DFT results

We ran r2SCAN+rVV10 on SrHfBi3 [Pbcm] and found that its N_4d(EF) of Sr in states/(eV·Sr atom) is 0.33, its N_5d(EF) of Hf in states/(eV·Hf atom) is 0.81, its N_6s(EF) of Bi in states/(eV·Bi atom) is 0.027 and its N_6p(EF) of Bi in states/(eV·Bi atom) is 0.41.

We ran r2SCAN on Zr2Co2Sn [Cmmm] and found that its volume dependence of the magnetic moment, ∂ln m/∂ln V is 1.28 and its bulk modulus is 121 GPa.

When NpPO4 [P21/c] is calculated with r2SCAN+U, the ΔE_hull is 0.0 meV atom⁻¹ and the mass per unit volume is 7.31 g cm⁻³.

When KNbB2O6 [Pmn21] is calculated with r2SCAN, the 3p-projected electron count per K site in the occupied bands is 6.0, the centroid of the occupied K 3p PDOS (E_VBM = 0) is -11.52 eV, the 4d-projected electron count per Nb site in the occupied bands is 2.6, the centroid of the occupied Nb 4d PDOS (E_VBM = 0) is -3.54 eV, the 2p-projected electron count per B site in the occupied bands is 1.0 and the centroid of the occupied B 2p PDOS (E_VBM = 0) is -4.49 eV.

When SnWO4 (Pnna) is measured, the bulk modulus is 73.6 GPa (synchrotron powder XRD in a diamond-anvil cell). When SnWO4 [P21/c] is calculated with r2SCAN, the K0 is 58 GPa.

We ran r2SCAN on NbMoPt6 [Pmm2] and found that its wavelength of the dip in reflectivity is 660 nm and its reflectance at the dip minimum is 59 %.

We ran r2SCAN on Fe2Rh3Zn [P4/mmm] and found that its volume-normalized absorption cross section of a small nanosphere in water (400–700 nm) is 9.8 μm²/μm³ and its volume-normalized absorption cross section of a small nanosphere in water (700–1350 nm) is 3.6 μm²/μm³.

When BaMgAg2In [I-4m2] is calculated with r2SCAN, the shortest Ag–In bond length is 2.86 angstrom, the shortest Mg–Ag bond length is 2.86 angstrom and the shortest Ba–Ag bond length is 3.56 angstrom.

We ran r2SCAN on SrAgIn6 [P4/mmm] and found that its spectral width of the hyperbolic regime is 0.00 eV and its interband ε2 averaged over 800–2500 nm is 41.

When SrCu(OH)4·H2O [P2/c] is calculated with r2SCAN shifted to the HSE06 gap, the RI (long-wavelength limit) is 1.59, the ion-clamped dielectric constant is 2.52, the real part of the complex refractive index at 589 nm is 1.60, the zero-frequency electronic birefringence Δn(0) is 0.053, the birefringence at 589 nm is 0.060 and the Abbe coefficient is 53.

When HfAuZn2 [Cmcm] is calculated with r2SCAN, the ε″ (interband, 0.5 eV) is 54, the ε″ (interband, 0.75 eV) is 28, the ε″ (interband, 1 eV) is 32, the ε″ (interband, 1.25 eV) is 31, the ε″ (interband, 1.5 eV) is 22 and the ε″ (interband, 2 eV) is 16.

When Ir3Zn2Ga2 [R-3m] is calculated with r2SCAN, the 5d-projected electron count per Ir site in the occupied bands is 8.3, the occupied Ir 5d band center relative to the Fermi level is -2.68 eV, the 3d-projected electron count per Zn site in the occupied bands is 10, the occupied Zn 3d band center relative to the Fermi level is -7.04 eV, the 4s-projected electron count per Ga site in the occupied bands is 1.2 and the occupied Ga 4s band center relative to the Fermi level is -7.45 eV.

We ran r2SCAN+rVV10 on Lu2Te3 [Fddd] and found that its stiffness matrix element C44 is 22.9 GPa, its stiffness matrix element C55 is 31.5 GPa and its stiffness matrix element C66 is 23.5 GPa.

When TlMn(SeO4)2 [C2/m] is calculated with r2SCAN, the principal EFG component Vzz at the Tl site is -5.91 ×10²¹ V/m², the EFG asymmetry parameter η at the Tl site is 0.08, the principal EFG component Vzz at the Mn site is -6.15 ×10²¹ V/m², the EFG asymmetry parameter η at the Mn site is 0.24, the Mn quadrupolar coupling constant CQ (absolute value) is 49.1 MHz and the position of the highest-frequency peak in the manganese NQR spectrum is 14.5 MHz.

We ran r2SCAN+U on NaTiO2 [C2/m] and found that its effective mass of electrons is 3.10 m0.

We ran HSE06 on Ba2NpNbO6 [C2/m] and found that its calculated lowest direct bandgap is 0.85 eV.